MoRh3 (P-6m2, no. 187) by GGA-PBEsol → resistivity times mean free path, ρλ (in the basal plane) 5.200 10⁻¹⁶ Ω m², resistivity times mean free path, ρλ (along c) 11.66 10⁻¹⁶ Ω m²
Be (P63/mmc), at 2.5 GPa by r2SCAN meta-GGA (remark: doubtful) → resistivity from phonons at 300 K (in the basal plane) 2.655 μΩ cm [lab value: Be (P63/mmc) at ambient pressure: resistivity = 3.21 μΩ cm (in the basal plane, 293 K, critical evaluation of published data)]
PbTe (P-6m2, no. 187) by GGA-PBEsol → density of states within about 0.2 eV of the Fermi level 0.321 states/eV per atom, mean Fermi velocity 5.116 10⁵ m/s, shear modulus (Hill average) 11.88 GPa, Young's modulus (Hill average) 32.32 GPa, elastic constant C11 41.83 GPa, elastic constant C12 29.72 GPa [lab value: PbTe (Fm-3m): shear modulus = 21.1 GPa (300 K, ultrasonic pulse-echo); PbTe (rock salt, Fm-3m): Young's modulus = 54.1 GPa (ultrasonic sound velocity)]
antifluorite Rb2S (Fm-3m), +0.75% uniaxial strain along [001] by r2SCAN meta-GGA → mean electron effective mass 0.36 electron masses
Ti (Fm-3m, no. 225), at 4 GPa by GGA-PBEsol → density of states within about 0.2 eV of the Fermi level 1.582 states/eV per atom, mean Fermi velocity 3.712 10⁵ m/s, Drude plasma energy (mean over directions) 6.259 eV, resistivity times mean free path, ρλ (mean over directions) 5.078 10⁻¹⁶ Ω m² [lab value: Ti (P63/mmc) at ambient pressure: plasma energy = 2.52 eV (Drude fit by eye to infrared optical constants)]
Ta2Si (I4/mcm, no. 140) by SevenNet-l3i5 (machine-learned potential) → formation energy -0.56 eV per atom [lab value: formation enthalpy = -30.7 kcal/mol (tetragonal)]
Zn2TeS (P-4m2) by PET-OMAD-S (machine-learned potential) → transverse speed of sound in a polycrystal 2.374 km/s, elastic Debye temperature 275.8 K
ordered GaP0.5Sb0.5 (R-3m, no. 166), on the lattice of In2PSb by DFT-LDA → density of states within about 0.2 eV of the Fermi level 0.525 states/eV per atom, mean Fermi velocity 7.971 10⁵ m/s
tetragonal TiH2, at 6 GPa by r2SCAN+rVV10 (remark: doubtful) → mean Fermi velocity 2.986 10⁵ m/s
rutile SnO2 (P42/mnm, no. 136), -1% biaxial strain in the (001) plane by GGA-PBEsol (remark: without LO-TO splitting) → highest zone-center phonon frequency 752 cm⁻¹ [lab value: unstrained SnO2 (rutile, P42/mnm): highest zone-centre phonon = 779.5 cm⁻¹ (powder, 80 K, Raman spectroscopy)]
α-quartz SiO2 (P3121), +2.4% biaxial strain in the (0001) plane by non-SCC DFTB (tight binding) → volume 12.9 Å³ per atom [lab value: unstrained SiO2 (P3221): volume = 12.56 Å³/atom (diffraction)]
B3 BeTe, at 4 GPa by PET-OMAD-S (machine-learned potential) → volume 20.8 Å³ per atom
zinc blende AlAs, at 2 GPa by GGA-PBEsol → calculated smallest direct gap 2.102 eV [lab value: AlAs (F-43m) at ambient pressure: smallest direct gap = 3.13 eV (Γ point)]
AgCuSi (P63/mmc, no. 194) by GGA-PBEsol → formation energy 0.14 eV per atom
α-Sc, -3% uniaxial strain along [0001] by GGA-PBEsol → resistivity times mean free path, ρλ (in the basal plane) 13.44 10⁻¹⁶ Ω m², resistivity times mean free path, ρλ (along c) 4.903 10⁻¹⁶ Ω m², energy relative to the unstrained cell 6.489 meV/atom, uniaxial stress, positive in tension -3.031 GPa
zinc blende InP (F-43m, no. 216) by GGA-PBEsol → mean electron effective mass 0.04 electron masses [lab value: electron mass = 0.077 m_e (at Γ)]
ScYAl2N4 (R3m, no. 160) by GGA-PBE (remark: doubtful: it includes the strain energy of another functional's geometry) → formation energy -1.32 eV per atom
MgZnTe2 (P3m1) by PET-OMat-S (machine-learned potential) → lowest optical phonon at the zone centre (negative if imaginary) 37.12 cm⁻¹, mean lattice thermal conductivity at 300 K 7.627 W/(m K), lattice thermal conductivity across the c axis at 300 K 7.660 W/(m K), lattice thermal conductivity along the c axis at 300 K 7.561 W/(m K), mean lattice thermal conductivity at 300 K with a single isotope of each element 7.884 W/(m K)
ordered AlAs0.5Sb0.5 (P-4m2, no. 115), -0.75% biaxial strain in the (001) plane by r2SCAN meta-GGA → mean electron effective mass 0.19 electron masses
ordered Ga0.75Al0.25Sb (P-43m, no. 215) by GLLB-SC → hole mass (harmonic mean over directions) 0.088 m_e
B2 CoAl, +1.5% uniaxial strain along [110] by SevenNet-l3i5 (machine-learned potential) → volume 11.7 Å³ per atom
hcp Ca, started as hcp by MEAM (force field) → volume 43.5 Å³ per atom [lab value: Ca (Fm-3m): volume = 43.63 Å³/atom (299 K, diffraction)]
rock salt BaS, +1% biaxial strain in the (001) plane, other dimensions held by r2SCAN meta-GGA → mean distance to the nearest neighbour 3.211 Å, shortest distance from Ba to its first shell of neighbours 3.211 Å, longest distance from Ba to its first shell of neighbours 3.243 Å
HfMoSi (P3m1, no. 156) by PET-MAD-S 1.6 (machine-learned potential) → volume 17.7 Å³ per atom